Calculated properties

## L12 Cu3Au (space group Pm-3m)
r2SCAN results
atomic volume: 13.0 Å³ per atom
measured: volume 13.08 Å³/atom (diffraction)

## rock-salt magnesium sulfide (space group Fm-3m, no. 225)
r2SCAN results
lattice parameter a: 5.208 Å
measured: a = 5.19 Å (NaCl, 298 K)

## perovskite europium titanate (space group Pm-3m, no. 221)
r2SCAN results
elastic stiffness c33: 365 GPa
elastic stiffness c44: 107 GPa
elastic stiffness c66: 107 GPa
measured: C44 116.3 GPa (cubic perovskite, single crystal, 288 K, resonant ultrasound spectroscopy)

## Ba2B6O9(OH)4 (space group P21, no. 4)
PBE0 results
lattice parameter a: 6.871 Å
cell parameter along the b axis: 8.718 Å
length of lattice vector c: 8.513 Å
lattice parameter β: 100.90 degrees